| Compound | Symmetry | System | Theory | Result | measured |
|---|---|---|---|---|---|
| WMoC | No. 160 | - | r2SCAN meta-GGA | elastic stiffness c13 226.0 GPa; elastic stiffness c33 544.8 GPa; elastic stiffness c44 109.9 GPa; polarization-averaged intraband plasma energy 6.266 eV; in-plane Drude plasma frequency 6.679 eV; intraband plasma energy for polarisation parallel to the c axis 5.347 eV | - |
| Zn3STe2 | No. 119 | - | DFT (PBEsol) | elastic stiffness c13 46.05 GPa; elastic stiffness c33 77.88 GPa; elastic stiffness c44 34.65 GPa; Poisson's ratio (Voigt–Reuss–Hill average) 0.301; longitudinal wave velocity of the polycrystalline aggregate 4.150 km/s; isotropic aggregate VS 2.212 km/s | - |
| RhAgCu2 | P4/mmm | - | r2SCAN meta-GGA | elastic stiffness c13 157.9 GPa; elastic stiffness c33 200.9 GPa; elastic stiffness c44 99.69 GPa; polarization-averaged intraband plasma energy 5.877 eV; in-plane Drude plasma frequency 5.992 eV; intraband plasma energy for polarisation parallel to the c axis 5.642 eV | - |
| 2H-tin disulfide | No. 164 | biaxial ε∥ = -2%, (0001) plane | PBE+D3(BJ) | elastic stiffness c13 14.30 GPa; elastic stiffness c33 33.16 GPa; elastic stiffness c44 9.64 GPa; strain energy 9.113 meV per atom; direction-averaged in-plane stress σip (positive for tension) -3.218 GPa; Poisson's ratio (Voigt–Reuss–Hill average) 0.252 | unstrained SnS2 (2H (also labelled 1T), trigonal berndtite, P-3m1): C33 39 GPa (single crystal, 295 K, rho*v_L^2 from time-domain Brillouin scattering velocity) |